First-principles data

formula; space group; case; theory; volume [Å³/atom]; experiment
2H-NbS2; -; -; r²SCAN+rVV10; 19.6; -
ordered ZnSe0.5S0.5; P-4m2; -; HSE06; 21.5; -
Ba2NiH5; P4/nmm; -; r2SCAN; 15.4; -
MgGa2GeN4; Pmn21; -; r²SCAN+rVV10; 11.5; -
β-GaO(OH); -; -; r2SCAN; 7.9; GaO(OH) (Pnma): volume 8.21 Å³/atom (303 K, diffraction)
Ru2VIn; P4/mmm; -; r2SCAN; 14.9; -
Rh2Ge3; R-3c; -; r2SCAN; 17.7; -
ordered Mg0.75Zn0.25Te; P-43m; -; r²SCAN+rVV10; 32.0; -
Zr3Co8Cu; R3m; spin-unpolarized; r2SCAN; 12.8; -
ScPtGa; Pnma; -; r2SCAN; 17.3; -
LiGaO2; P4/nmm; -; r2SCAN; 9.6; LiGaO2 (Pna21): volume 10.75 Å³/atom (diffraction)
TiSbTe; Immm; -; r²SCAN+rVV10; 23.0; -
Ge3Te4; R-3m; -; rev-vdW-DF2; 27.5; -
Sc4Ag2O; I4/mmm; no spin; r2SCAN; 18.8; -
RbCrV2O7; P2/c; -; r2SCAN; 12.5; -
Li2BaTe2; Pnma; -; r2SCAN; 29.4; -
Li2Cu5Si4O14; P-1; -; r²SCAN+U+rVV10; 10.6; volume 10.82 Å³/atom (diffraction)
NaNi4As12; Im-3; -; r2SCAN; 17.4; -
Fe7(AsO4)6; P-1; -; r²SCAN+U; 12.3; volume 12.10 Å³/atom (293 K, diffraction)
K2SnSe3; P21/c; -; r²SCAN+rVV10; 33.7; -
NaGeSbO5; C2/c; -; r²SCAN+rVV10; 12.2; volume 12.21 Å³/atom (diffraction)
Cu2NiSiO5; C2/c; -; r²SCAN+U; 10.5; -
In2BiP; I-42d; -; HSE06; 31.3; -
Ca3Si2P4; P21/c; -; r2SCAN; 21.9; -
Ti3Ge2; P4/mbm; -; r2SCAN; 16.0; -
CaZn2Sb2; P-3m1; -; r2SCAN; 25.5; volume 25.50 Å³/atom (diffraction)
NaInSe2; R-3m; -; r2SCAN; 24.1; volume 23.79 Å³/atom (diffraction)
PaUC2; R-3m; -; r2SCAN; 15.9; -
GaAlSeS2; Cmc21; -; HSE06+D3; 19.8; -
orthorhombic CdP2; -; -; HSE06; 23.5; volume 23.07 Å³/atom (diffraction)
Mg5ZnO6; C2/m; -; r2SCAN; 9.4; -
Ca4ZrN4; P-1; -; r2SCAN; 17.0; -